Simulation summary

DFT (PBEsol) predicts that Hg2OTe [I-42d] has a ΔEf of -0.17 eV/atom.

SOGGA11 predicts that La2AuZnGe2 [P-6m2] has a ΔEf of -0.88 eV/atom.

PET-OMat-S (machine-learned potential) predicts that rhombohedral CsSbTe2 [No. 160] has a ΔEf of -0.53 eV/atom.

mBEEF predicts that cubic NiIrSc2 [No. 225] (remark: doubtful: it includes the strain energy of another functional's geometry) has a ΔEf of -0.80 eV/atom.

PET-OMat-S (machine-learned potential) gives HfZrCdC [Amm2] (1 + 1 superlattice) a ΔEf of -0.60 eV/atom.

r2SCAN meta-GGA predicts that rhombohedral NiCoVSi3 [No. 160] has a ΔEf of -0.42 eV/atom.

mBEEF predicts that tetragonal Zn2AuPtLa [No. 129] (remark: doubtful: it includes the strain energy of another functional's geometry) has a ΔEf of -0.77 eV/atom.

PET-OMAD-S (machine-learned potential) predicts that tetragonal Rh2Ir2ZrY3 [No. 99] (m/n superlattice, m = 2, n = 2) has a ΔEf of -0.80 eV/atom.

mBEEF predicts that Heusler MnCo2Si [Fm-3m] (remark: doubtful: it includes the strain energy of another functional's geometry) has a ΔEf of -0.55 eV/atom. In the lab, it shows a formation enthalpy of -169.6 kJ/mol, or -0.4394 eV/atom (powder, 298 K, high-temperature direct synthesis calorimetry).

r2SCAN meta-GGA gives rhombohedral Sn2Pb3Sr3O2 [No. 166] (m/n superlattice, m = 1, n = 1) a ΔEf of -1.06 eV/atom.

HSE06 hybrid DFT predicts that hexagonal Cu2SnIn [No. 187] (m/n superlattice, m = 1, n = 1) has a ΔEf of -0.01 eV/atom.

DFT-LDA predicts that orthorhombic CuSrSi2 [No. 63] (remark: doubtful: it includes the strain energy of another functional's geometry) has a ΔEf of -0.42 eV/atom.

MACE-MPA-0 (machine-learned potential) predicts that orthorhombic GaInAg4 [No. 38] (m/n superlattice, m = 1, n = 1) has a ΔEf of -0.04 eV/atom.

SCAN gives B1 InN a ΔEf of 0.09 eV/atom. Measurements on InN (P63mc) find a formation enthalpy of -4.8 kcal/mol, or -0.104 eV/atom (298 K).

RPA@r2SCAN predicts that Cd2SiGeN4 [I-4] (1 + 1 superlattice) has a ΔEf of -0.36 eV/atom.

vdW-DF2 gives tetragonal PtCsFrH2 [No. 107] (m/n superlattice, m = 1, n = 1) a ΔEf of -0.43 eV/atom.

BLYP predicts that RuBi [Pnma] (remark: doubtful: it includes the strain energy of another functional's geometry) has a ΔEf of 0.54 eV/atom.

DFT-LDA predicts that trigonal GaAlAg2O4 [No. 164] (m/n superlattice, m = 3, n = 3) (remark: doubtful: it includes the strain energy of another functional's geometry) has a ΔEf of -1.98 eV/atom.

DFT (PBEsol) gives tetragonal MoCoTa [No. 115] (m/n superlattice, m = 2, n = 2) a ΔEf of -0.03 eV/atom.

r2SCAN-L predicts that orthorhombic Zr6Si2BC [No. 38] (m/n superlattice, m = 2, n = 2) (remark: doubtful: it includes the strain energy of another functional's geometry) has a ΔEf of -0.74 eV/atom.

SCAN+rVV10 gives tetragonal Pt3Nb [No. 139] (remark: doubtful: it includes the strain energy of another functional's geometry) a ΔEf of -0.80 eV/atom.

PET-MAD-S 1.6 (machine-learned potential) predicts that LiSeAsS [Pm] has a ΔEf of -0.69 eV/atom.

MACE-MPA-0 (machine-learned potential) predicts that monoclinic MnAuS2 [No. 13] has a ΔEf of -0.37 eV/atom.

DFT-LDA predicts that tetragonal UPS [No. 129] (remark: doubtful: it includes the strain energy of another functional's geometry) has a ΔEf of -1.22 eV/atom.